compound & space group & system & functional & remark & result & experiment \\
\hline
tetragonal Fe8B3C & P422 & - & OFR2 & - & ΔHf -0.1 eV/atom & - \\
orthorhombic CdZn3TeSSe2 & Amm2 & - & SevenNet-0 (machine-learned potential) & without LO-TO splitting & highest Γ-point phonon frequency 223 cm⁻¹ & - \\
ScInPbCl6 & P312 & on the lattice of ScInPbBr6 & HSE06 & - & lowest Γ-point phonon frequency excluding acoustic modes (imaginary reported as negative) -31.89 cm⁻¹ & - \\
tetragonal Li2BaSbP & I4mm & - & revTPSS & doubtful: it includes the strain energy of another functional's geometry & ΔHf -0.9 eV/atom & - \\
CaNiMnGe2 & I-4m2 & - & PBEsol+DMFT & - & calculated VBM–CBM gap 0.0 eV & - \\
cubic Sr4TeS3 & Pm-3m & - & vdW-DF3-opt1 & - & effective mass of electrons 0.38 m_0 & - \\
HgCd2Se3 & Cc & - & r²SCAN & - & ΔHf -0.6 eV/atom & - \\
Ni3Sn-type lanthanum trialuminide & - & - & r²SCAN & - & ΔHf -0.5 eV/atom & formation enthalpy -176 kJ/mol (powder, direct calorimetry) \\